Computed values

DD-r2SCANH predicts that LiNbO3-type LiTaO3 ((0001) in-plane biaxial strain of +4.5%, no out-of-plane cell relaxation) has a computed smallest direct gap of 5.738 eV. In experiments on unstrained LiTaO3 (R3c), the smallest direct gap is 4.9 eV (298 K).
r2SCAN0 predicts that BaSiN2 in Cmce, No. 64 has a computed smallest direct gap of 5.333 eV. In the lab, it shows an optical gap of 4.1 eV (roughly, at an unstated temperature).